DFT-r2SCAN gives B2 IrY a lattice constant a of 3.417 Å. As measured, IrY (Pm-3m) has a = 3.4 Å (diffraction).
BLYP predicts that pyrochlore Ti2Y2O7 has an energy of formation of -3.48 eV/atom. In experiments on Ti2Y2O7 (Fd-3m), the formation enthalpy is -3870 kJ/mol (powder, 298.15 K, oxide melt solution calorimetry).
r²SCANh predicts that Tb4GaSbS9 (space group Aea2) has an energy of formation of -1.84 eV/atom.
r²SCAN-L gives Ni4B3 (space group Pnma, orthorhombic) a lattice constant a of 11.928 Å, a lattice constant b of 2.992 Å and a lattice constant c of 6.564 Å. Measurements on Ni4B3 (Pnma) find a = 11.954, b = 2.982, c = 6.568 Å (diffraction, on the paper's own axes).